Compound  Space group  Theory  Remark  Result  measured
B2NiW2  Immm  DFT-LDA  -  density of states within about 0.2 eV of the Fermi level 0.299 states/eV per atom  -
CrFe4  I4/mmm  SCAN  doubtful  density of states within about 0.2 eV of the Fermi level 0.641 states/eV per atom; spin polarisation near the Fermi level -35.40 %; largest spin moment on one atom 2.649 μB  -
alpha-Ti  P63/mmc  AM05  -  density of states within about 0.2 eV of the Fermi level 1.112 states/eV per atom; mean Fermi velocity 2.738 10⁵ m/s; Drude plasma energy (mean over directions) 3.935 eV; Drude plasma energy (in the basal plane) 3.899 eV; Drude plasma energy (along c) 4.006 eV; resistivity times mean free path, ρλ (mean over directions) 11.38 10⁻¹⁶ Ω m²  plasma energy 2.52 eV (Drude fit by eye to infrared optical constants)
PdSi5V4  P4/mmm  HSE06 hybrid DFT  -  density of states within about 0.2 eV of the Fermi level 0.533 states/eV per atom  -